Computed values

[GFN1-xTB (tight binding)] hexagonal WMoS2Se2 (P-6m2) (remark: doubtful: it relaxed to a cell whose proportions differ from the given one's by over 8%): K_0 = 56 GPa
[WC] stishovite (SiO2) (P42/mnm): atomic volume = 8 Å3/atom; vs measured: volume = 7.79 Å³/atom (diffraction)